trigonal germanium (Ge) (space group P-3m1), under +1.5% of biaxial strain in the (0001) plane
functional: GGA-PBEsol
cell parameter a: 4.068 angstrom
lattice parameter c: 6.570 angstrom

trigonal PtSeTe(10-10) (space group P-3m1), 10.2 Å film
functional: GGA-PBE
electronic density of states near the Fermi level (within about 0.2 eV): 0.300 states/eV per atom

4H-cadmium diiodide
functional: HSE06@PBE
calculated band gap: 3.0 eV
measured: band gap = 3.47 eV (an indirect gap, at an unstated temperature, from the absorption edge)

rhombohedral Ge2WCrTe6 (space group R3), two-dimensional structure, 2 layers
functional: vdW-DF-cx
magnetization M: 0.3 μB/atom